Simulation summary

[PBE+U] orthorhombic NaCo2Ga3O8 (Pmna, No. 53): magnetic moment = 0.00 μB/atom
[DFT (PBEsol)] monoclinic Ga3AlAs3Bi (Pm, No. 6): V/N = 24.9 Å³ per atom
[PBE0] monoclinic Y3Sc4AlN8 (Pm, No. 6): theoretical lowest direct bandgap = 2.004 eV
[DFT (PBE)] monoclinic Co3Ni2Si10 (C2/m, No. 12), +2% [010] uniaxial strain: V/N = 13.1 Å³ per atom
[DFT (PBEsol)] tetragonal Ge2HfSnO6 (P4/m, No. 83): formation energy from the elements = -1.76 eV per atom
[DFT (LDA)] tetragonal SrCoNO2 (P4/mmm, No. 123) (remark: doubtful: it includes the strain energy of another functional's geometry): formation energy from the elements = -1.62 eV per atom
[PET-OMat-S (machine-learned potential)] hexagonal Si4C3Ge (P6_3mc, No. 186), -4.5% axial strain along [0001] at fixed cross-section: elastic strain energy = 34.20 meV per atom, longitudinal stress in uniaxial tension (+) or compression (−) = -19.63 GPa
[DFT (PBE)] orthorhombic WMoO6 (Pmm2, No. 25), ε_biax = +2.4% in the (001) plane: mean biaxial stress (tension positive) = 9.850 GPa
[PET-OMat-S (machine-learned potential)] α-cristobalite GeO2 (remark: without LO-TO splitting): highest-frequency Γ mode without LO–TO splitting = 889 cm^-1; vs experiment: GeO2 (rutile, P42/mnm): highest zone-centre phonon 870 cm⁻¹ (single crystal, B2g, Raman)
[MACE-MPA-0 (machine-learned potential)] cubic ThSi (Pm-3m, No. 221): V/N = 24.2 Å³ per atom; vs experiment: ThSi (Pnma): volume 24.08 Å³/atom (diffraction)
[PET-OMAD-S (machine-learned potential)] C40 TaSi2 (P6_422, No. 181), -3% [1-100] uniaxial strain: elastic strain energy = 13.21 meV per atom, longitudinal stress in uniaxial tension (+) or compression (−) = -10.25 GPa
[r2SCAN+D3(BJ)] monoclinic Hf2Sn2S5Se3 (Pm, No. 6): mass density = 5.694 g/cm3, average nearest-neighbor distance = 2.574 angstrom, lattice parameter a = 6.472 angstrom, unit-cell parameter b = 3.685 angstrom, cell length c = 12.13 angstrom, angle β between the conventional lattice vectors a and c = 91.16 degrees
[DFT (PBE)] orthorhombic In2GaS3 (Immm, No. 71): lattice parameter a = 3.893 angstrom, unit-cell parameter b = 5.720 angstrom, cell length c = 11.80 angstrom, mass density = 4.999 g/cm3, average nearest-neighbor distance = 2.739 angstrom, minimum distance from S to its nearest neighbors = 2.711 angstrom
[rev-vdW-DF2] tetragonal CaSnZnO3 (P4mm, No. 99), at a pressure of 2 GPa: V/N = 14.8 Å³ per atom
[Stillinger-Weber (force field)] trigonal CdZnSeTe (P3m1, No. 156), ε_biax = +1% in the (0001) plane, all other strains zero (remark: without LO-TO splitting): highest-frequency Γ mode without LO–TO splitting = 295 cm^-1
[DFT (PBE)] rhombohedral CGe2Si7 (R3m, No. 160): formation energy from the elements = 0.21 eV per atom